Calculated properties

formula; space group; system; method; result; experimental value
monoclinic LaTcO5; Cc; -; DFT-HSE06; "calculated direct band gap 2.51 eV; calculated SOC-corrected band gap 2.50 eV"; -
hexagonal LiCd2; P6_222; -; DFT-r2SCAN; total magnetic moment per atom 0.00 μB per atom; -
rhombohedral Ga2TeSe; R3m; -; r²SCAN+rVV10; ΔEf -0.52 eV atom⁻¹; -
orthorhombic MgZnNBr; Pna2_1; -; r²SCAN, of the electrons alone, at long wavelengths; "optical birefringence 0.127; index of refraction 2.017"; -
orthorhombic KNa2PO4; Pna2_1; -; r²SCAN, of the electrons alone, at long wavelengths; "optical birefringence 0.009; index of refraction 1.513"; -
tetragonal HgZnS2; I-42d; -; r²SCAN+rVV10; total magnetic moment per atom 0.00 μB per atom; -
triclinic YSbO4(001) surface; P-1; -; DFT-r2SCAN; surface energy 1.17 J/m^2; -
tetragonal V2O5; P4; -; DD-r²SCANH; DD-r2SCANH minimum direct gap minus fundamental gap 0.01 eV; -
monoclinic Pt3SnO8; P2_1/c; temperature: 900, bands: hse06, carriers: electrons, doping: 19; AMSET without the carriers' screening of phonons (r²SCAN's bands fitted to HSE06's, with spin-orbit coupling); "relative contribution of polar optical phonons to electron scattering in the pure crystal at 900 K 66 %; polar optical phonon scattering rate of electrons in the pure crystal at 900 K 202.9 per ps; electrical conductivity at an electron concentration of 10¹⁹ cm⁻³ and 900 K (AMSET) 5 S/cm; Seebeck coefficient calculated with AMSET at 900 K and an electron concentration of 10¹⁹ cm⁻³ -630 μV K⁻¹"; -
pyrolusite (MnO2); -; -; DFT-r2SCAN; calculated band gap 1.03 eV; band gap 0.26 eV (powder)
orthorhombic PdSe2; Pnnm; -; DFT-r2SCAN; total magnetic moment per atom 0.00 μB per atom; -
LuIn2S4; Imma; -; r²SCAN+rVV10; total magnetic moment per atom 0.00 μB per atom; -